First-principles data

Ag1 Pt1 (P4/nmm)
functional: r2SCAN
DOS within ~0.2 eV of EF: 0.773 states/eV per atom
Fermi velocity averaged over the Fermi surface: 4.503 10⁵ m/s
direction-averaged Drude plasma frequency: 6.137 eV
in-plane Drude plasma frequency: 6.829 eV
Drude ħω_p (c-axis component): 4.440 eV
directionally averaged resistivity–mean free path product: 8.976 10⁻¹⁶ Ω m²

Ag1 Cu1 In1 (I4mm)
functional: LDA
DOS within ~0.2 eV of EF: 0.239 states/eV per atom
Fermi velocity averaged over the Fermi surface: 12.41 10⁵ m/s

B1 Na1 O4 Zr1 (I-4)
functional: PBEsol
mh* (harmonic average over directions): 2.935 m_0
GH: 26.70 GPa
polycrystalline Young's modulus (Hill): 68.50 GPa
elastic modulus C11: 100.4 GPa
elastic modulus C12: 31.47 GPa

Mo2 Ni1 Ru3 (P-6m2), +2.25% [11-20]/[1-100] shear strain
functional: HSE06
magnetic moment: 0.16 μB per atom

MgCrF6 (R-3)
functional: r2SCAN
remark: without LO-TO splitting
top zone-centre optical mode: 655 cm-1

Ge1 Nb2 Sb2 Si1 (P-4m2)
functional: HSE06
DOS within ~0.4 eV of EF: 0.167 states/eV per atom

Cu2HgSiSeS2Te (Cm), -0.5% uniaxial strain along [100]
functional: HSE06
remark: without LO-TO splitting
top zone-centre optical mode: 480 cm-1

GaAl5P3Sb3 (Pmm2)
functional: PBEsol
ΘD (elastic): 353.3 K

B8 Cr3 V1 (P6/mmm)
functional: PBEsol
mean atomic volume: 7.5 Å³ per atom

ZrNbAl (P63/mmc)
functional: r2SCAN
mean atomic volume: 18.8 Å³ per atom

Au10 Ta1 V1 (Imm2)
functional: PBEsol
remark: not the ground state
magnetic moment: 0.14 μB per atom

As1 Cd1 P1 Si1 (I2_12_12_1), constrained to the ZnSiAsP lattice
functional: DD-r²SCANH
computed bandgap: 2.00 eV

S1 Te1 W1 (R3m), under an applied pressure of 2 GPa
functional: rev-vdW-DF2
volume change: -3.765 %

Cs1 Rb3 Te2 (P-4m2)
functional: HSEsol
elastic modulus C13: 8.73 GPa
elastic modulus C33: 20.70 GPa
elastic modulus C44: 4.88 GPa
Poisson's ratio νH in the Hill approximation: 0.316
longitudinal wave velocity of the polycrystalline aggregate: 2.403 km/s
aggregate shear-wave velocity VS: 1.246 km/s

IrNiSi2 (Pmc21)
functional: r²SCAN+SOC
computed bandgap: 0.00 eV

CdAl2S4 (cadmium aluminum sulfide) (I-4), constrained to the CdAl2Se4 lattice
functional: r2SCAN
remark: without LO-TO splitting
top zone-centre optical mode: 399 cm-1
observed: unstrained CdAl2S4 (I-4): highest zone-centre phonon = 449 cm⁻¹ (single crystal, Raman scattering)

cubic rhenium(VI) oxide
functional: HSE06
computed bandgap: 0.00 eV
observed: band gap = 0 eV (metallic, no gap)

Ba1 Sn2 Sr1 Te4 (P2/m)
functional: r2SCAN
computed lowest direct bandgap: 1.460 eV

Al1 Ga1 P2 (I-42d), under biaxial strain of -1.5% in the (001) plane
functional: GFN1-xTB (tight binding)
ΔE vs. the undeformed cell: 3.333 meV/atom
average in-plane stress (tensile positive): -1.657 GPa

Cd1 Cu2 S4 Si1 (Pmn2_1), ε_[010] = -0.75%, uniaxial
functional: PBEsol
computed bandgap: 1.06 eV
observed: unstrained Cd1 Cu2 S4 Si1 (Pmn21): optical gap = 2.52 eV (at an unstated temperature, by diffuse reflectance spectroscopy)

C15 TaV2, under biaxial strain of -0.8% in the (111) plane
functional: PBEsol
lowest zone-center optical phonon frequency (negative if imaginary): 156.5 cm-1

Ir1 Ti4 Zn3 (P4/mmm)
functional: rev-vdW-DF2
DOS within ~0.2 eV of EF: 0.837 states/eV per atom

Ni3 Sn1 (I4/mmm)
functional: AM05
formation enthalpy: -0.23 eV/atom
observed: Ni3 Sn1 (P63/mmc): formation enthalpy = -93.8 kJ/mol, or -0.243 eV per atom

Ca1 Sb2 V1 (R3m)
functional: PBEsol
remark: doubtful: it relaxed to a cell whose proportions differ from the given one's by over 8%
elastic modulus C12: 47.73 GPa
elastic modulus C13: 58.69 GPa
elastic modulus C33: 75.44 GPa
elastic modulus C44: 41.41 GPa
maximum site-projected spin moment: 1.609 μB
Poisson's ratio νH in the Hill approximation: 0.383